Simulation summary

PET-OMat-S (machine-learned potential) gives NbW₂RuO₈ in Cmmm (remark: doubtful: it relaxed to a cell whose proportions differ from the given one's by over 8%) a volume of 12.0 Å³ per atom.

DFT (PBEsol) gives W2MoSi6 in C2/m (-0.75% uniaxial strain along [100]) a volume of 13.3 Å³ per atom.

GFN1-xTB (tight binding) gives willemite-II trisilicon tetranitride (uniaxially strained by +2% along [001]) a calculated smallest direct gap of 4.776 eV. As measured, unstrained Si3N4 (γ, spinel, Fd-3m) has a band gap of 5.05 eV.

WC gives CoAgZn₂ in P4/mmm (under biaxial strain of +0.5% in the (001) plane) (remark: doubtful) a density of states within about 0.2 eV of the Fermi level of 0.498 states/eV per atom.

PET-MAD-S 1.6 (machine-learned potential) gives B19 TiPd in Pmma (uniaxially strained by +1.5% along [010]) an energy relative to the unstrained cell of 2.032 meV/atom and a uniaxial stress, positive in tension of 2.673 GPa.

DFT-LDA gives elemental tantalum (Ta) in Fm3̄m a volume of 17.7 Å³ per atom. When Ta (P-421m) is measured, the volume is 18.41 Å³/atom (diffraction).

BLYP gives Ag₆InSn in P4/mmm an energy of formation of 0.05 eV per atom.

PBE+D3(BJ) predicts that elemental phosphorus (P) in Cmce (at p = 2 GPa) has a lattice constant a of 3.345 Å, a lattice constant b of 9.980 Å, a density of 3.127 g/cm³, a mean distance to the nearest neighbour of 2.232 Å, a shortest distance from P to its first shell of neighbours of 2.232 Å and a longest distance from P to its first shell of neighbours of 2.248 Å. Measurements on P (Cmce) find a = 3.316, b = 10.484, c = 4.379 Å (293 K, diffraction, on the paper's own axes). Measurements on P (orthorhombic black, Cmce) at ambient pressure find a density of 2.69 g/cm³.

PBE+D3 gives K₂CaH₂Br₂ in P4/mmm (remark: doubtful: it includes the strain energy of another functional's geometry) an energy of formation of -1.28 eV per atom.

DFT (PBE) gives MoReSe₄ in P6̄m2 a density of states within about 0.2 eV of the Fermi level of 0.560 states/eV per atom, a spin polarisation near the Fermi level of 5.62 % and a largest spin moment on one atom of 0.159 μB.

optB86b-vdW predicts that half-Heusler MnPdSb in F4̄3m has a net moment of 1.35 μB per atom. As measured, it has a net moment of 1.32 μB/atom.

PET-OMat-S (machine-learned potential) predicts that YInN2 in Pm has a lowest optical phonon at the zone centre (negative if imaginary) of 92.17 cm⁻¹.

AM05 predicts that Sn in Pm-3m has a density of states within about 0.4 eV of the Fermi level of 0.548 states/eV per atom and a highest zone-centre vibration of the computed cell of 118.3 cm⁻¹.

PET-MAD-S 1.6 (machine-learned potential) gives Pd2Si in Pnnm a bulk modulus of 131 GPa.

AM05 predicts that cubic Laves phase ZrV₂ (under biaxial strain of +0.5% in the (110) plane) has a calculated band gap of 0.00 eV. Measurements on unstrained ZrV2 (Fd-3m) find a band gap of 0 eV (a metal, no gap).

DFT (PBE) gives ZrCu in R3̄m a volume of 18.4 Å³ per atom.

optB88-vdW predicts that CaPbTe2 in P4/mmm (+1.6% biaxial strain in the (001) plane) has a hole mass (harmonic mean over directions) of 0.187 m_e, an energy relative to the unstrained cell of 5.358 meV/atom and a mean in-plane stress, positive in tension of 1.491 GPa.

HSE06@PBE gives InGa2N3 in Cm a calculated smallest direct gap of 1.675 eV.

AM05 gives HfSiC₂ in R3m a calculated smallest direct gap of 1.214 eV.

DFT (PBEsol) gives Nb₄AsP₃ in C2 (under biaxial strain of +1.6% in the (001) plane) a longest distance from As to its first shell of neighbours of 2.603 Å and a strain normal to the (001) plane of -0.647 %.

PET-OMAD-S (machine-learned potential) gives gamma-copper monobromide (uniaxially strained by +2% along [111]) a volume of 21.9 Å³ per atom. Experimentally, unstrained CuBr (F-43m) has a volume of 23.09 Å³/atom (diffraction).

DFT (PBEsol) gives ZrO2 in P42/nmc (remark: without LO-TO splitting) a top optical phonon of 641 cm⁻¹. Experiment gives it a highest zone-centre phonon of 648 cm⁻¹ (tetragonal, powder, Raman spectroscopy).

GLLB-SC gives In3GaO6 in R3 (-1% biaxial strain in the (0001) plane) a calculated smallest direct gap of 3.060 eV.

DFT-LDA gives Zr₃N₂O₃ in Cmc2₁ a calculated band gap of 2.69 eV.